Computed values

At the r2SCAN level, LaIrZn in Pnma shows a lattice constant a of 7.176 Å, a lattice constant b of 4.178 Å, a lattice constant c of 8.280 Å, a density of 10.61 g/cm³, a mean distance to the nearest neighbour of 2.779 Å and a shortest distance between two atoms of 2.665 Å.
According to HSE06, the point defect Nb$_{Mo}$ in MoCs$_{3}$O$_{3}$F$_{3}$ in R3 (1/4 substitution) has a lattice constant a of 6.807 Å, a lattice constant c of 16.55 Å, a mean distance from the doped site to its 3 nearest neighbours of 1.851 Å and a change in volume per atom of 0.661 %.
According to HSE06, KRbSe$_{5}$ in Cm has a lattice constant a of 10.89 Å, a lattice constant b of 8.526 Å, a lattice constant c of 5.151 Å, a density of 3.968 g/cm³, a mean distance to the nearest neighbour of 2.700 Å and a β of the conventional cell of 114.7 °.
At the r2SCAN level, the point defect Ti$_{Zr}$ in PdZr$_{2}$Sb$_{3}$ in P$\bar{4}$m2 (doped with 12.5% titanium) shows a lattice constant a of 3.937 Å, a lattice constant c of 8.622 Å, a mean distance from the doped site to its 9 nearest neighbours of 2.937 Å and a change in volume per atom of -1.214 %.
At the r2SCAN level, Mo$_{2}$W$_{5}$Nb in I4/mmm shows a lattice constant a of 6.355 Å and a lattice constant c of 6.357 Å.
At the r2SCAN level, Sn$_{4}$ZnPt$_{3}$La$_{2}$ in P$\bar{4}$m2 shows a lattice constant a of 4.556 Å, a lattice constant c of 10.98 Å, a density of 10.23 g/cm³, a mean distance to the nearest neighbour of 2.814 Å and a mean distance from Zn to its 4 nearest neighbours of 2.702 Å.
According to r2SCAN, Ta substituting for Hf (next to 5 Hf, 4 Rh and 4 Zr) in Hf3ZrRh2 in P4mm (1 in 12) has a lattice constant a of 3.252 Å, a lattice constant c of 10.56 Å, a mean distance from the doped site to its 13 nearest neighbours of 3.040 Å and a change in volume per atom of -0.793 %.
According to r2SCAN, the point defect O$_{N}$ (next to 1 Al and 3 Ga) in AlGa$_{3}$N$_{2}$P$_{2}$ in P3m1 (1/8 substitution) has a lattice constant a of 3.560 Å, a lattice constant c of 11.50 Å, a mean distance from the doped site to its 4 nearest neighbours of 2.142 Å and a change in volume per atom of 1.573 %.
At the PBEsol level, the point defect Gd$_{Hf}$ in B1 hafnium carbide (1/16 substitution) shows a lattice constant a of 4.631 Å, a mean distance from the doped site to its 6 nearest neighbours of 2.383 Å and a change in volume per atom of 1.591 %.
At the r2SCAN level, the point defect Cu$_{Ag}$ in AgRuY$_{2}$C in P4/mmm (1/6 substitution) shows a lattice constant a of 4.978 Å, a lattice constant c of 3.868 Å, a mean distance from the doped site to its 22 nearest neighbours of 3.586 Å and a change in volume per atom of -0.532 %.
According to PBEsol, SnNi$_{2}$Tb$_{2}$ in P4/mbm has a lattice constant a of 7.214 Å, a lattice constant c of 3.614 Å, a density of 9.783 g/cm³, a mean distance to the nearest neighbour of 2.667 Å and a shortest distance between two atoms of 2.488 Å. In experiments on SnNi2Tb2 (P4/mbm), a = 7.326, c = 3.717 Å (single crystal, single-crystal X-ray diffraction).
At the r2SCAN level, Zr3NbO in R-3m shows a lattice constant a of 6.345 Å and a lattice constant c of 7.773 Å.
According to HSE06, cesium octahydrotriborate in Cmcm has a lattice constant a of 7.529 Å, a lattice constant b of 8.707 Å and a lattice constant c of 8.944 Å.
At the PBEsol level, a slab model of the (010) surface of silver(II) fluoride (≈11-Å-thick layer) shows a lattice constant a of 5.658 Å, a lattice constant b of 5.711 Å, a mean distance to the nearest neighbour of 2.066 Å and a height between the outermost atoms of 9.058 Å.
According to r2SCAN, the point defect Os$_{Fe}$ in α-iron disilicide (1/8 substitution) has a lattice constant a of 2.713 Å, a lattice constant c of 5.116 Å, a mean distance from the doped site to its 8 nearest neighbours of 2.445 Å and a change in volume per atom of 2.583 %.
According to PBEsol, Sb substituting for Fe in FeIn2O4 in I41/amd (1 in 4) has a lattice constant a of 6.412 Å, a lattice constant c of 9.059 Å, a mean distance from the doped site to its 4 nearest neighbours of 2.186 Å and a change in volume per atom of 3.809 %.
According to PBEsol, the point defect Cr$_{Fe}$ (site 3 of 6) in NiPd$_{3}$Co$_{2}$Fe$_{6}$ in P4mm (doped with 16.7% chromium) has a lattice constant a of 2.618 Å, a lattice constant c of 20.99 Å, a mean distance from the doped site to its 12 nearest neighbours of 2.565 Å and a change in volume per atom of -1.049 %.
At the r²SCAN+D3(BJ) level, HfSeTe in Pm shows a lattice constant a of 6.679 Å, a lattice constant b of 3.861 Å and a lattice constant c of 13.22 Å.
At the r2SCAN level, the point defect Na$_{In}$ in 2H-indium arsenide (1/18 substitution) shows a lattice constant a of 4.311 Å, a lattice constant c of 7.121 Å, a mean distance from the doped site to its 4 nearest neighbours of 2.760 Å and a change in volume per atom of 0.635 %.
According to r2SCAN, In$_{4}$Cu$_{5}$Ni$_{3}$ in P$\bar{3}$m1 has a lattice constant a of 4.305 Å, a lattice constant c of 10.62 Å, a density of 9.285 g/cm³, a mean distance to the nearest neighbour of 2.587 Å and a shortest distance between two atoms of 2.559 Å.
According to r2SCAN, the point defect P$_{Bi}$ in Y$_{4}$GeBiSe$_{2}$ in P2/m (1/4 substitution) has a lattice constant a of 7.227 Å, a lattice constant b of 4.184 Å, a lattice constant c of 7.277 Å, a mean distance from the doped site to its 6 nearest neighbours of 2.834 Å and a change in volume per atom of -2.027 %.
According to r2SCAN, Cd substituting for Sn in D019 Ti3Sn in P63/mmc (1 in 6) has a lattice constant a of 5.887 Å, a lattice constant c of 4.755 Å, a mean distance from the doped site to its 12 nearest neighbours of 2.941 Å and a change in volume per atom of -0.080 %.
At the r2SCAN level, ZnCoHf$_{4}$ in P4/mmm shows a lattice constant a of 3.187 Å, a lattice constant c of 11.02 Å, a density of 12.44 g/cm³, a mean distance to the nearest neighbour of 2.831 Å and a mean distance from Co to its 8 nearest neighbours of 2.769 Å.
According to r2SCAN, W4PtCuAl10 in I4/mmm has a lattice constant a of 5.368 Å and a lattice constant c of 16.43 Å.
At the PBEsol level, PtCo$_{3}$La$_{2}$As$_{4}$ in P$\bar{4}$m2 shows a lattice constant a of 4.192 Å and a lattice constant c of 9.557 Å.
According to r2SCAN, the point defect Pb$_{Ir}$ in SnIr in P$\bar{3}$m1 (1/18 substitution) has a lattice constant a of 4.049 Å, a lattice constant c of 5.597 Å, a mean distance from the doped site to its 8 nearest neighbours of 2.914 Å and a change in volume per atom of 2.338 %.
According to r2SCAN, chalcopyrite AgAlS2 in I-42d has a lattice constant a of 5.724 Å and a lattice constant c of 10.34 Å. As measured, it has a = 5.707, c = 10.28 Å (chalcopyrite, 298 K).
At the r2SCAN level, Zr substituting for Ti (14-fold site) in Ti6Ga2C in P-62m (1 in 18) shows a lattice constant a of 6.989 Å, a lattice constant c of 3.189 Å, a mean distance from the doped site to its 2 nearest neighbours of 2.404 Å and a change in volume per atom of 1.748 %.
At the r²SCAN+D3(BJ) level, the point defect As$_{S}$ (site 4 of 4) in ReVW$_{2}$S$_{8}$ in Pmm2 (1/16 substitution) shows a lattice constant a of 3.157 Å, a lattice constant b of 12.22 Å, a lattice constant c of 5.474 Å, a mean distance from the doped site to its 3 nearest neighbours of 2.475 Å and a change in volume per atom of 0.171 %.
According to r2SCAN, the point defect Sn$_{Sb}$ in ZnCaSbH in R3m (doped with 25% tin) has a lattice constant a of 4.283 Å, a lattice constant c of 16.05 Å, a mean distance from the doped site to its 3 nearest neighbours of 2.639 Å and a change in volume per atom of -0.354 %.
At the PBEsol level, Ti2V3C4 in C2/m shows a lattice constant a of 9.722 Å, a lattice constant b of 2.937 Å and a lattice constant c of 7.217 Å.
At the PBEsol level, Zn$_{2}$Sr in P6$_{3}$/mmc shows a lattice constant a of 5.770 Å, a lattice constant c of 8.890 Å, a density of 5.659 g/cm³, a mean distance to the nearest neighbour of 2.879 Å and a shortest distance between two atoms of 2.705 Å.